WC run on tetragonal cesium strontium arsenide (Cs5Sr2As3) in I4/mmm, no. 139 finished: cell volume per atom = 39.2 A^3/atom
PET-OMat-S+D3(BJ) (machine-learned potential) run on orthorhombic AlB7N8 in Cmm2, no. 35, -2% [001] uniaxial strain finished: cell volume per atom = 9.2 A^3/atom
GFN1-xTB (tight binding) run on 8H-SiC in P63mc, +1% biaxial strain in the (0001) plane finished: cell volume per atom = 11.5 A^3/atom; vs experimental value: unstrained SiC (8-layer polytype, P63mc): volume 10.34 Å³/atom (diffraction)
DFT-LDA run on trigonal indium aluminum antimonide (InAl2Sb3) in P3m1, no. 156, at p = 4.5 GPa finished: cell volume per atom = 28.0 A^3/atom
PET-OMAD-S (machine-learned potential) run on D019 Ni3Sn finished: cell volume per atom = 12.4 A^3/atom; vs experimental value: volume 12.89 Å³/atom (diffraction)
GFN1-xTB (tight binding) run on tetragonal silver gold chloride (Ag3AuCl4) in I4/mmm, no. 139 (remark: doubtful: it relaxed to a cell whose proportions differ from the given one's by over 8%) finished: cell volume per atom = 21.8 A^3/atom
PET-OMat-S (machine-learned potential) run on tetragonal barium zirconium palladium oxide (Ba2Zr2Pd3O8) in I4/mmm, no. 139 finished: cell volume per atom = 15.9 A^3/atom
DFT (PBEsol) run on beta-SnS, -1% (100) biaxial strain finished: cell volume per atom = 22.7 A^3/atom; vs experimental value: unstrained SnS (Pnma): volume 24.54 Å³/atom (diffraction)
MACE-MPA-0 (machine-learned potential) run on tetragonal ruthenium iridium oxide (RuIrO4) in P-42_1m, no. 113, +3% (110) biaxial strain finished: cell volume per atom = 11.5 A^3/atom
DFT (PBEsol) run on SnGeSi2O8 in Pm, +2% biaxial strain in the (001) plane finished: cell volume per atom = 9.5 A^3/atom
PET-OMat-S+D3(BJ) (machine-learned potential) run on orthorhombic indium gallium antimonide (In3GaSb4) in Amm2, no. 38, at p = 6 GPa finished: cell volume per atom = 29.9 A^3/atom
DFT (PBE) run on rhombohedral Li3In2 intermetallic in R-3m, no. 166 finished: cell volume per atom = 19.1 A^3/atom; vs experimental value: volume 19.18 Å³/atom (diffraction)
PBE+D3(BJ) run on CdHgI4 in P-4m2, -2.25% biaxial strain in the (001) plane finished: cell volume per atom = 39.6 A^3/atom
DFT (PBE) run on CsTlBrF2 in Imm2, +1% uniaxial strain along [001] finished: cell volume per atom = 29.5 A^3/atom
DFT (PBEsol) run on hexagonal tungsten molybdenum boride (WMoB4) in P-6m2, no. 187 finished: cell volume per atom = 9.0 A^3/atom
DFT (PBE) run on tetragonal lead iron tantalum oxide (Pb2FeTaO6) in P4/mmm, no. 123 (remark: not the ground state) finished: cell volume per atom = 13.1 A^3/atom
PW91 run on tetragonal MoRu intermetallic in P4/mmm, no. 123 finished: cell volume per atom = 14.8 A^3/atom
PBE+D3(BJ) run on rhombohedral gallium aluminum nitride (GaAlN2) in R3m, no. 160, at p = 0.5 GPa finished: cell volume per atom = 10.9 A^3/atom
PET-MAD-S 1.6 (machine-learned potential) run on tetragonal Al2AsSb in P4/mmm, no. 123 finished: cell volume per atom = 21.0 A^3/atom
GFN1-xTB (tight binding) run on rhombohedral Si2C3 in R3m, no. 160 finished: cell volume per atom = 10.4 A^3/atom
DFT (PBE) run on beta-MoGe2, +1% (001) biaxial strain finished: cell volume per atom = 15.6 A^3/atom; vs experimental value: unstrained MoGe2 (Pnma): volume 15.65 Å³/atom (diffraction)
DFT (PBE) run on NiPt in P-6m2 finished: cell volume per atom = 13.6 A^3/atom
DFT (PBE) run on cubic cesium thallium fluoride (CsTlF3) in Fm-3m, no. 225, -1.6% (110) biaxial strain finished: cell volume per atom = 22.7 A^3/atom
r2SCAN meta-GGA run on trigonal Pb3SeTe2 in P-3m1, no. 164 finished: cell volume per atom = 33.0 A^3/atom